Simulation summary

At the SevenNet-0 (machine-learned potential) level, InAlGaN$_{3}$ (space group Cc) shows a polycrystalline shear modulus in the Voigt-Reuss-Hill approximation of 82.75 GPa, an E$_{Hill}$ of 213.0 GPa, a maximum phonon frequency at Γ (simulation cell) of 670.7 cm-1, a formation energy referenced to the Cmc21 phases of InAl$_{2}$N$_{3}$ and InGa$_{2}$N$_{3}$ of -4.163 meV/atom, a VRH Poisson's ratio of 0.287 and an estimated Vickers hardness (empirical correlation) of 12.49 GPa. According to WC, the (001) W$_{2}$MoSi$_{6}$ surface (space group C222) (t$_{film}$ = 6.6 Å) has a vacuum work function of 4.23 eV. At the r2SCAN level, the (100) IrPtGe$_{2}$ surface (space group Pmn2$_{1}$) (t$_{film}$ = 7.4 Å) shows a mean density of states in a window of roughly ±0.2 eV centred on E$_{F}$ of 0.515 states/eV per atom. According to r2SCAN, a neutral native As interstitial (As$_{\mathrm{i}}$) in InAlAsBi (space group Pm) (pure-element reservoirs, 32-atom supercell) has a defect formation enthalpy ΔH$_{f}$ of 1.36 eV. According to r2SCAN, PbFCl (space group P6$_{3}$/mmc) has a volume per atom of 21.1 Å³ per atom. Experimentally, PbFCl (P4/nmm) has a volume of 20.40 Å³/atom (diffraction). At the r2SCAN level, the (11-20) GaAlNAs surface (space group P3m1) (t$_{film}$ = 3.6 Å) shows a CBM depth below vacuum of 3.12 eV. According to LDA, the (111) fcc Co surface (t$_{film}$ = 12.2 Å) has a mean density of states in a window of roughly ±0.2 eV centred on E$_{F}$ of 1.043 states/eV per atom, a near-E$_{F}$ spin polarization of -68.02 % and a maximum local spin moment of 1.730 μB. At the PBEsol level, the (11-20) surface of InGaP2 (space group R-3m) (3.7 Å film) shows a ⟨d$_{NN}$⟩ of 2.376 Å, a distance between the top and bottom atomic planes of the slab of 2.114 Å and a shortest interatomic distance of 2.324 Å. According to PBE, a sheet of Sb2Te3 has an ionization potential (IP) of 5.02 eV. According to HSE06, CuSi$_{2}$N$_{3}$ (space group Cmc2$_{1}$) has a calculated lowest direct band-gap energy E$_{dir}$ of 4.309 eV. According to PET-OMat-S (machine-learned potential), a neutral Nb vacancy in Ta2NbN3 (space group Pmc21) (24-atom cell, from the pure elements) has a defect formation enthalpy ΔH$_{f}$ of 3.18 eV. According to r2SCAN, a neutral O interstitial in Ti4GeSi7 (space group C2) (24-atom cell, from the pure elements) has a defect formation enthalpy ΔH$_{f}$ of -1.02 eV.